With r2SCAN meta-GGA, we obtain for hexagonal MoP (under biaxial strain of +1% in the (0001) plane) a V/N of 14.6 Å3/atom. In the lab, unstrained MoP (P-6m2) shows a volume of 14.35 Å³/atom (diffraction). With r²SCAN+rVV10, we obtain for CoPO4 (C2/m) a V/N of 9.3 Å3/atom.